{"formula": "GeCrTe3", "sg": "R-3", "xc": "TM", "largest spin moment on one atom [μB]": 3.098, "lab value": "ordered moment 3 μB (layered van der Waals crystal, ferromagnetic, single crystal, for Cr, 10 K, magnetization)"}
{"formula": "rhombohedral CdMgO₆WZn", "sg": "No. 146", "xc": "RPA@r2SCAN", "energy of formation [eV/atom]": -2.10}
{"formula": "trigonal ordered TiS₀.₅SeTe₀.₅", "sg": "No. 156", "xc": "LDA (VWN)", "density of states within about 0.2 eV of the Fermi level [states/eV per atom]": 0.380}
{"formula": "tetragonal AgMnSe₂", "sg": "No. 122", "xc": "MACE-MPA-0 (machine-learned potential)", "remark": "not the ground state", "lowest optical phonon at the zone centre (negative if imaginary) [cm⁻¹]": 35.59}
{"formula": "tetragonal lead orthosilicate", "sg": "No. 139", "xc": "PBEsol", "calculated band gap [eV]": 1.38}
{"formula": "Na2CuAg3Cl6", "sg": "C2", "xc": "PBEsol", "energy of formation [eV/atom]": -0.86}
{"formula": "tetragonal Ba₃S₆Sc₂", "sg": "No. 139", "case": "fixed Ba₃Lu₂S₆ cell", "xc": "r2SCAN+D3(BJ)", "lowest optical phonon at the zone centre (negative if imaginary) [cm⁻¹]": 39.95, "mean electronic relative permittivity": 5.091, "long-wavelength refractive index (mean over directions)": 2.256}
{"formula": "orthorhombic As₂MgSn", "sg": "No. 33", "xc": "PET-MAD-S 1.6 (machine-learned potential)", "lowest optical phonon at the zone centre (negative if imaginary) [cm⁻¹]": 47.08}
{"formula": "rhombohedral ordered Ga₀.₆Al₀.₄As₀.₈Sb₀.₂", "sg": "No. 160", "xc": "HISS", "calculated smallest direct gap [eV]": 0.941}
{"formula": "tetragonal AgNi₂Pt₃", "sg": "No. 123", "xc": "PBEsol", "lowest optical phonon at the zone centre (negative if imaginary) [cm⁻¹]": 61.75}
{"formula": "tetragonal ordered Cd₀.₈Hg₀.₂S₀.₈Te₀.₂", "sg": "No. 119", "xc": "HISS", "calculated smallest direct gap [eV]": 1.471}
{"formula": "beta-Cu₃Ti", "case": "uniaxial strain ε = -3% along [010]", "xc": "r2SCAN", "lattice constant a [Å]": 4.296, "lattice constant b [Å]": 5.221, "lattice constant c [Å]": 4.450, "density [g/cm³]": 7.934, "mean distance to the nearest neighbour [Å]": 2.524, "shortest distance from Ti to its first shell of neighbours [Å]": 2.557}
{"formula": "cubic AgCaCoH₆", "sg": "No. 216", "xc": "PBEsol", "mean electron mass [m_e]": 0.70}
{"formula": "tetragonal MoSi₄Zr₅", "sg": "No. 83", "xc": "r2SCAN", "resistivity from phonons at 300 K (in the basal plane) [μΩ cm]": 19.02, "resistivity from phonons at 300 K (along c) [μΩ cm]": 24.97, "electron-phonon coupling constant λ": 0.211, "electrons' mean free path at 300 K [nm]": 9.950}
{"formula": "Ca3W2N6", "sg": "I4/mmm", "case": "-3.6% biaxial strain in the (001) plane", "xc": "PBEsol", "volume [Å³/atom]": 12.8}
{"formula": "tetragonal ordered SrI₀.₅Br₁.₅", "sg": "No. 115", "xc": "AM05", "mean electron mass [m_e]": 0.30}
{"formula": "tetragonal CuHfTa₂", "sg": "No. 123", "xc": "rev-vdW-DF2", "calculated band gap [eV]": 0.00}
{"formula": "cubic AgNiP", "sg": "No. 216", "case": "fixed CuNiP cell", "xc": "PBEsol", "net moment [μB/atom]": 0.00}
{"formula": "hexagonal ordered Rb₀.₅Cs₀.₅InSe₂", "sg": "No. 187", "case": "fixed RbCsSc₂Se₄ cell", "xc": "HSE06", "calculated band gap [eV]": 2.15}
{"formula": "tetragonal Ba₂Mg", "sg": "No. 139", "case": "fixed Ba₂Al cell", "xc": "r2SCAN", "lowest optical phonon at the zone centre (negative if imaginary) [cm⁻¹]": 61.67}
{"formula": "cubic La₆OSSc₂", "sg": "No. 225", "xc": "MACE-MPA-0 (machine-learned potential)", "bulk modulus [GPa]": 52}
{"formula": "Cs4Li4PoTe3", "sg": "I4mm", "xc": "r2SCAN", "static permittivity": 8.5}
{"formula": "monoclinic Rb₂ScSe₄Y", "sg": "No. 10", "xc": "r2SCANh", "volume [Å³/atom]": 29.1}
{"formula": "tetragonal ordered Zn₀.₅Cd₀.₅S", "sg": "No. 115", "xc": "r2SCAN", "remark": "doubtful", "mean lattice thermal conductivity at 300 K [W/(m K)]": 14.36}
{"formula": "orthorhombic AsLi₂O₈PSr₂", "sg": "No. 38", "xc": "r2SCAN", "lowest optical phonon at the zone centre (negative if imaginary) [cm⁻¹]": -108.0, "mean electronic relative permittivity": 2.704, "long-wavelength refractive index (mean over directions)": 1.644}
{"formula": "tetragonal Au₄HfMgZn₂", "sg": "No. 123", "xc": "MACE-MPA-0 (machine-learned potential)", "remark": "without LO-TO splitting", "top optical phonon [cm-1]": 228}
{"formula": "In6As5Sb", "sg": "P-4m2", "xc": "PBEsol", "remark": "without LO-TO splitting", "top optical phonon [cm-1]": 219}
{"formula": "rocksalt calcium telluride", "case": "(110)-plane biaxial strain: +3%", "xc": "MACE-MPA-0+D3(BJ) (machine-learned potential)", "volume [Å³/atom]": 32.5, "lab value": "unstrained CaTe (Fm-3m): volume 31.93 Å³/atom (diffraction)"}
{"formula": "triclinic ClCsHORb", "sg": "No. 1", "case": "(001)-plane biaxial strain: +1.5%", "xc": "PBEsol", "remark": "without LO-TO splitting", "top optical phonon [cm-1]": 3653}
{"formula": "Mn7Pd", "sg": "Im-3m", "xc": "r2SCAN", "density of states within about 0.2 eV of the Fermi level [states/eV per atom]": 0.616, "spin polarisation near the Fermi level [%]": -48.27, "largest spin moment on one atom [μB]": 4.008}
{"formula": "monoclinic InK₂O₄Y", "sg": "No. 10", "xc": "r2SCAN+D3(BJ)", "remark": "doubtful", "hole mass (harmonic mean over directions) [m_e]": 1.314}
{"formula": "tetragonal B₂Ti₂V", "sg": "No. 127", "xc": "HSE06", "calculated band gap [eV]": 0.00}